Computed values

SrMnO3 (C2221) by r2SCAN+U → maximum integrated spin magnetization within an atomic sphere 2.51 Bohr magnetons, avg. spin splitting (VBM − 1 eV to VBM) 0.018 eV, mean spin-splitting energy over the first 1 eV of the unoccupied bands 0.015 eV, stabilization energy of the best altermagnetic state over the best competing magnetic state 13 meV per magnetic atom; vs experiment: ordered moment 2.27 μB (4-layer polytype, for Mn, neutron powder diffraction)
Ag3BiCl7 (Cm) by r2SCAN+rVV10 → maximum integrated spin magnetization within an atomic sphere 0.28 Bohr magnetons
Zr2FePdCu2In2 (P-4m2) by r2SCAN meta-GGA → maximum integrated spin magnetization within an atomic sphere 2.31 Bohr magnetons
Ni3(PO4)2 (P-1) by r2SCAN+U → maximum integrated spin magnetization within an atomic sphere 1.71 Bohr magnetons